Calculated properties

Crystal, Space group, Theory, Mean atomic volume [Å³/atom], expt.
tetragonal LuBi2O4Cl, P4/mmm, r2SCAN meta-GGA, 16.5, volume = 16.18 Å³/atom (diffraction)
rhombohedral NaLi4Cl5, R-3m, r2SCAN meta-GGA, 17.8, -
SrMo2N3, C2/m, r²SCAN+rVV10, 12.5, -
LaN, Cmcm, r2SCAN meta-GGA, 19.7, LaN (Fm-3m): volume = 18.62 Å³/atom (diffraction)
perovskite BaSnO3, -, r²SCAN+rVV10, 14.0, volume = 13.87 Å³/atom (diffraction)
SrYPd2, P4/mmm, DFT-LDA, 21.8, -
CsFeO2, Fd-3m, r²SCAN+U, 19.4, -
tetragonal V9Pt, P4/mmm, DFT (PBE), 13.6, -